LAK gives spinel ZnCr2S4 [Fd-3m] a spin contribution to the Cr magnetic moment of 2.81 Bohr magnetons.
BLYP predicts that Al5 Co2 [P6<sub>3</sub>/mmc] has a net magnetic moment μ of 0.00 μB per atom.
PBE predicts that Ni<sub>3</sub>S<sub>2</sub> (nickel subsulfide) [R32] has a heat of formation of -0.37 eV per atom. When it is measured, the formation enthalpy is -216 kJ/mol (298 K).
r2SCAN gives In<sub>2</sub>Te<sub>3</sub> (indium(III) telluride) [Imm2] a calculated VBM–CBM gap of 0.53 eV. In the lab, In2Te3 (F-43m) shows a band gap of 1.0 eV (298 K).
r2SCAN0 predicts that ScCu2 [I4/mmm] has a length of lattice vector a of 3.278 angstrom and a lattice parameter c of 8.351 angstrom.
BEEF-vdW gives rock-salt CaTe [Fm-3m] a heat of formation of -1.68 eV per atom. Measurements on it find a formation enthalpy of -63 kcal/mol.
HSE06+D3 predicts that calcite-type gallium borate has a length of lattice vector a of 4.557 angstrom and a lattice parameter c of 14.129 angstrom. Measurements on GaBO3 (R-3c) find a = 4.566, c = 14.176 Å (100 K, diffraction).
PBE predicts that wurtzite zinc sulfide [P6<sub>3</sub>mc] has a c<sub>33</sub> of 136 GPa, a c<sub>44</sub> of 27.7 GPa and a c<sub>66</sub> of 32.1 GPa. Experiment gives it a C33 of 140 GPa (single crystal, ultrasonic), a C44 of 28 GPa (single crystal, ultrasonic) and a C66 of 32.4 GPa.
PBE+U gives huntite-type gadolinium iron borate an average volume per atom of 10.4 Å³ per atom. As measured, GdFe3(BO3)4 (R32) has a volume of 9.87 Å³/atom (297 K, diffraction).
r2SCAN gives A15 niobium-germanium an atomization energy per atom of 6.11 eV per atom.
PBEsol gives α-silver gallium oxide [R-3m] a heat of formation of -1.30 eV per atom.
PBEsol predicts that rutile germanium dioxide [P4<sub>2</sub>/mnm] has a length of lattice vector a of 4.428 angstrom and a lattice parameter c of 2.884 angstrom. When it is measured, a = 4.407, c = 2.862 Å (diffraction).
vdW-DF2 gives TiBe12 [I4/mmm] an orientation-averaged shear modulus G of 133 GPa, an isotropic Young's modulus of 297 GPa, a Poisson's ratio of a randomly oriented polycrystal of 0.117, a c<sub>11</sub> of 355 GPa, a c<sub>12</sub> of 3.8 GPa and a c<sub>13</sub> of 36.9 GPa. Experiment gives it a shear modulus of 127 GPa (ceramic, ultrasonic velocity), a Young's modulus of 282 GPa (D2b) and a Poisson's ratio of 0.099 (D2b).
rev-vdW-DF2 gives Al4 Ba1 Se7 [Pc] a calculated VBM–CBM gap of 2.44 eV.
PBE0 predicts that zircon lutetium orthovanadate (remark: without LO-TO splitting) has a maximum zone-center phonon frequency (no LO-TO splitting) of 947 cm⁻¹. Experiment gives LuVO4 (I41/amd) a highest zone-centre phonon of 899 cm⁻¹ (Raman).
rVV10 predicts that α-Cs3Sb2Cl9 [P321] has an average volume per atom of 32.3 Å³ per atom. Measurements on Cs3Sb2Cl9 (P321) find a volume of 33.68 Å³/atom (diffraction).
BLYP predicts that monoclinic Li2ZrO3 [C2/c] has a heat of formation of -2.90 eV per atom. Experimentally, Li2ZrO3 (C2/c) has a formation enthalpy of -1760.2 kJ/mol, or -3.0405 eV/atom (298.15 K).
PBEsol predicts that pyrite iron disulfide [Pa-3] has an incompressibility of 183 GPa. Experiment gives it a bulk modulus of 147.4 GPa (pyrite, isotropic polycrystalline average).
revTPSS predicts that IrAs<sub>3</sub> (iridium triarsenide) [Im-3] has an incompressibility of 140 GPa. Experiment gives it a bulk modulus of 150 GPa (skutterudite).
revTPSS predicts that CsBi<sub>4</sub>Te<sub>6</sub> (cesium bismuth telluride) [C2/m] has a length of lattice vector a of 51.942 angstrom, a b of 4.390 angstrom, a lattice parameter c of 14.641 angstrom and an angle β between lattice vectors a and c of 101.35 degrees. Experiment gives it a = 51.92, b = 4.402, c = 14.512 Å (single crystal, 293 K, single-crystal X-ray diffraction, on the paper's own axes).
HSE06 gives CaO (calcium oxide) an orientation-averaged shear modulus G of 80.4 GPa, an isotropic Young's modulus of 195 GPa, a Poisson's ratio of a randomly oriented polycrystal of 0.215, a c<sub>11</sub> of 220 GPa, a c<sub>12</sub> of 61.4 GPa and a c<sub>13</sub> of 61.4 GPa. In experiments on it, the shear modulus is 80.59 GPa (B1), the Young's modulus is 200 GPa (ceramic), the Poisson's ratio is 0.218 (rock salt, 298 K, Hill average of single-crystal constants, pulse ultrasonics), the C11 is 224 GPa (lime, single crystal, 298 K) and the C12 is 60 GPa.
PBEsol predicts that delafossite CoPdO2 [R-3m] has an orientation-averaged shear modulus G of 91.1 GPa, an isotropic Young's modulus of 242 GPa, a Poisson's ratio of a randomly oriented polycrystal of 0.327, a c<sub>11</sub> of 339 GPa, a c<sub>12</sub> of 138 GPa and a c<sub>13</sub> of 158 GPa.
optB86b-vdW gives Na<sub>3</sub>Li(SO<sub>4</sub>)<sub>2</sub>·6H<sub>2</sub>O [R3c] an average volume per atom of 9.6 Å³ per atom.
BLYP predicts that gamma-copper(I) bromide [F-43m] has a static dielectric constant κ of 11.8. When it is measured, the static permittivity is 7.9 (300 K).
B3LYP gives tetragonal palladium sulfide an average volume per atom of 18.2 Å³ per atom. In the lab, PdS (P42/m) shows a volume of 17.08 Å³/atom (diffraction).
AM05 gives rock-salt chromium nitride [Fm-3m] a spin contribution to the Cr magnetic moment of 1.96 Bohr magnetons. In experiments on it, the ordered moment is 2.4 μB (for Cr, in the orthorhombic phase below the Néel point, by neutron diffraction).
G0W0@r2SCAN gives KNb3O8 [Cmcm] (on the r2SCAN structure) a calculated VBM–CBM gap of 4.59 eV. Experiment gives it an optical gap of 3.06 eV (solid-state synthesis, photocatalyst powder).
vdW-DF-cx gives ZrCl<sub>4</sub> (zirconium tetrachloride) [P2/c] an average volume per atom of 28.5 Å³ per atom. As measured, ZrCl4 (P2/c) has a volume of 27.82 Å³/atom (diffraction).
rVV10 gives Au1 Sc1 [Pm-3m] an average volume per atom of 20.0 Å³ per atom. As measured, Au1 Sc1 (Pm-3m) has a volume of 19.14 Å³/atom (diffraction).
HSEsol predicts that CsSbS2 [P21/c] has a calculated minimum direct energy gap of 2.81 eV.
MS2 predicts that calcite-type cadmium carbonate has a length of lattice vector a of 4.937 angstrom and a lattice parameter c of 16.357 angstrom. Experimentally, it has a = 4.92, c = 16.296 Å (X-ray powder diffraction).
vdW-DF2 gives half-Heusler ZrCoSb [F-43m] an average volume per atom of 20.4 Å³ per atom.